First-principles data

cadmium(II) chloride, ultrathin sheet, uniaxial strain of +2% in the sheet plane, transverse to the shortest primitive vector / GGA-PBE (remark: without LO-TO splitting) / highest zone-center phonon 221 cm⁻¹
orthorhombic barium titanium oxide [Amm2], -1.5% [010] uniaxial strain / GGA-PBEsol (remark: without LO-TO splitting) / highest zone-center phonon 519 cm⁻¹; vs experiment: unstrained BaTiO3 (Amm2): highest zone-centre phonon = 532 cm⁻¹ (Raman scattering)
CaAgAs [P-62m], +1.6% biaxial strain in the (0001) plane, other dimensions held / PBE+D3(BJ) (remark: without LO-TO splitting) / highest zone-center phonon 234 cm⁻¹
orthorhombic SiGe [Ama2], -1.6% [100] uniaxial strain / PET-MAD-S 1.6 (machine-learned potential) (remark: without LO-TO splitting) / highest zone-center phonon 482 cm⁻¹; vs experiment: Si0.5Ge0.5 (diamond-type random alloy, Fd-3m): highest zone-centre phonon = 490 cm⁻¹ (film, 300 K, Raman scattering)
orthorhombic CoPtB₂ [Pmn2₁] / SevenNet-l3i5 (machine-learned potential) (remark: without LO-TO splitting) / highest zone-center phonon 711 cm⁻¹
tetragonal K₂ClBr [P4/mmm] / GGA-PBE (remark: without LO-TO splitting) / highest zone-center phonon 131 cm⁻¹
In4TeSeS2 [P3m1] / PET-OMat-S+D3(BJ) (machine-learned potential) (remark: without LO-TO splitting) / highest zone-center phonon 259 cm⁻¹
rhombohedral Mg₃Ca₂Si [R3̄m] / PET-OMAD-S (machine-learned potential) (remark: without LO-TO splitting) / highest zone-center phonon 324 cm⁻¹
L21 AlFe₂V, under biaxial strain of -2% in the (110) plane / WC (remark: without LO-TO splitting) / highest zone-center phonon 422 cm⁻¹
NbWS2Te2 [P3m1] / PBE+D3(BJ) (remark: without LO-TO splitting) / highest zone-center phonon 376 cm⁻¹
cubic scandium mononitride [Fm3̄m], with the lattice vectors of TiN / MACE-MPA-0 (machine-learned potential) (remark: without LO-TO splitting) / highest zone-center phonon 450 cm⁻¹; vs experiment: ScN (Fm-3m): highest zone-centre phonon = 340.7 cm⁻¹ (film, spectroscopic ellipsometry)
elemental silicon-II / PET-MAD-S 1.6 (machine-learned potential) (remark: without LO-TO splitting) / highest zone-center phonon 314 cm⁻¹; vs experiment: Si (Fd-3m): highest zone-centre phonon = 523 cm⁻¹ (298 K, Raman scattering)
Bi₂SnTe₄, ultrathin sheet / GGA-PBEsol (remark: without LO-TO splitting) / highest zone-center phonon 144 cm⁻¹
rhombohedral GaInSe₂ [R3m], uniaxial strain ∥ [11̄00]: +4.5%, transverse dimensions constant / rev-vdW-DF2 (remark: without LO-TO splitting) / highest zone-center phonon 247 cm⁻¹
trigonal NbTiBa₂Te₆ [P3̄m1] / SevenNet-0 (machine-learned potential) (remark: without LO-TO splitting) / highest zone-center phonon 129 cm⁻¹
tetragonal Ru₄AlTaTi₂ [P4/mmm] / PET-OMat-S (machine-learned potential) (remark: without LO-TO splitting) / highest zone-center phonon 358 cm⁻¹